{"formula": "silver copper aluminum telluride (AgCuAl2Te4)", "sg": "I-42m, No. 121", "xc": "r²SCAN+rVV10", "cell volume per atom [Å³ per atom]": 28.5}
{"formula": "schafarzikite (FeSb2O4)", "xc": "r²SCAN+U", "cell volume per atom [Å³ per atom]": 16.0, "measured": "volume 15.58 Å³/atom (diffraction)"}
{"formula": "AgSbTeO6", "sg": "P-31c", "xc": "r2SCAN", "cell volume per atom [Å³ per atom]": 13.8}
{"formula": "CsVCl3 (cesium trichlorovanadate(II))", "sg": "P63/mmc, No. 194", "xc": "r²SCAN+U+rVV10", "cell volume per atom [Å³ per atom]": 26.8, "measured": "volume 26.79 Å³/atom (diffraction)"}
{"formula": "CaAgAsO4", "sg": "Cmcm, No. 63", "xc": "r2SCAN", "cell volume per atom [Å³ per atom]": 13.9}
{"formula": "rubidium neodymium selenide (RbNdSe2)", "sg": "R-3m, No. 166", "xc": "r²SCAN+rVV10", "cell volume per atom [Å³ per atom]": 32.2, "measured": "volume 31.93 Å³/atom (153 K, diffraction)"}
{"formula": "magnesium iridium palladium silicide (Mg4IrPdSi2)", "sg": "P-6m2, No. 187", "xc": "r2SCAN", "cell volume per atom [Å³ per atom]": 16.8}
{"formula": "Sc2AlF9", "sg": "P-3m1", "xc": "r2SCAN", "cell volume per atom [Å³ per atom]": 14.7}